{"compound": "AlB₃N₄", "space_group": "No. 44", "method": "GFN1-xTB (tight binding)", "remark": "doubtful: it relaxed to a cell whose proportions differ from the given one's by over 8%", "average volume per atom [Å³ per atom]": 11.5}
{"compound": "Al₃Pt₂", "space_group": "No. 166", "method": "SevenNet-l3i5 (machine-learned potential)", "average volume per atom [Å³ per atom]": 15.5}
{"compound": "AlSb", "space_group": "No. 123", "method": "PBEsol", "average volume per atom [Å³ per atom]": 25.0, "lab value": "AlSb (F-43m): volume = 28.86 Å³/atom (diffraction)"}
{"compound": "Hf₃VB₄", "space_group": "No. 6", "method": "PBE", "average volume per atom [Å³ per atom]": 12.1}
{"compound": "CuAlNF", "space_group": "No. 156", "method": "PBEsol", "average volume per atom [Å³ per atom]": 11.7}
{"compound": "WMoN₂", "space_group": "No. 44", "system": "-0.8% biaxial strain in the (010) plane", "method": "r2SCAN", "average volume per atom [Å³ per atom]": 10.0}
{"compound": "GeS", "space_group": "No. 160", "system": "-1.5% biaxial strain in the (0001) plane", "method": "LDA", "average volume per atom [Å³ per atom]": 18.6, "lab value": "unstrained GeS (Pnma): volume = 20.48 Å³/atom (diffraction)"}
{"compound": "V₂STe₂", "space_group": "No. 156", "system": "-3.6% biaxial strain in the (0001) plane", "method": "MACE-MPA-0 (machine-learned potential)", "average volume per atom [Å³ per atom]": 22.7}
{"compound": "ZnCl₂", "space_group": "No. 166", "method": "rev-vdW-DF2", "average volume per atom [Å³ per atom]": 21.2, "lab value": "ZnCl2 (P21/c): volume = 25.10 Å³/atom (diffraction)"}
{"compound": "K₅NBr₂", "space_group": "No. 123", "system": "at 1 GPa", "method": "PBE", "average volume per atom [Å³ per atom]": 32.2}
{"compound": "wurtzite GaN", "method": "r2SCAN", "average volume per atom [Å³ per atom]": 11.4, "lab value": "volume = 11.52 Å³/atom (diffraction)"}
{"compound": "V3B4", "space_group": "Immm", "system": "-0.8% biaxial strain in the (001) plane", "method": "optB88-vdW", "average volume per atom [Å³ per atom]": 8.4, "lab value": "unstrained V3B4 (Immm): volume = 8.52 Å³/atom (diffraction)"}
{"compound": "YIn₂GaSb₄", "space_group": "No. 25", "method": "MACE-MPA-0 (machine-learned potential)", "average volume per atom [Å³ per atom]": 27.5}
{"compound": "Sr₂HfRuO₆", "space_group": "No. 12", "system": "+3% biaxial strain in the (001) plane", "method": "r2SCAN", "average volume per atom [Å³ per atom]": 13.3}
{"compound": "Nb3V2N5", "space_group": "Amm2", "method": "PET-OMat-S (machine-learned potential)", "average volume per atom [Å³ per atom]": 10.2}
{"compound": "IrCo₃", "space_group": "No. 221", "method": "PBE", "average volume per atom [Å³ per atom]": 11.9}
{"compound": "Pb4S3Se", "space_group": "I4/mmm", "method": "PBEsol", "average volume per atom [Å³ per atom]": 26.3}
{"compound": "NbRu", "space_group": "P-6m2", "method": "PBEsol", "average volume per atom [Å³ per atom]": 15.3, "lab value": "NbRu (P4/mmm): volume = 15.21 Å³/atom (diffraction)"}
{"compound": "SrHfP₂", "space_group": "No. 166", "system": "at 0.5 GPa", "method": "revPBE", "average volume per atom [Å³ per atom]": 23.0}
{"compound": "In2GaAlN4", "space_group": "I-42m", "method": "SevenNet-0 (machine-learned potential)", "average volume per atom [Å³ per atom]": 13.5}
{"compound": "Ta3NbN4O4", "space_group": "Cm", "system": "-1% biaxial strain in the (100) plane", "method": "SevenNet-l3i5 (machine-learned potential)", "average volume per atom [Å³ per atom]": 13.7}
{"compound": "orthorhombic KNbO₃", "method": "PBE", "average volume per atom [Å³ per atom]": 13.4, "lab value": "volume = 12.94 Å³/atom (diffraction)"}
{"compound": "CdIn₂GeO₆", "space_group": "No. 187", "method": "MACE-MPA-0 (machine-learned potential)", "average volume per atom [Å³ per atom]": 13.8}
{"compound": "Co₂IrPd₂Si₅", "space_group": "No. 99", "system": "at 9 GPa", "method": "PBEsol", "average volume per atom [Å³ per atom]": 11.8}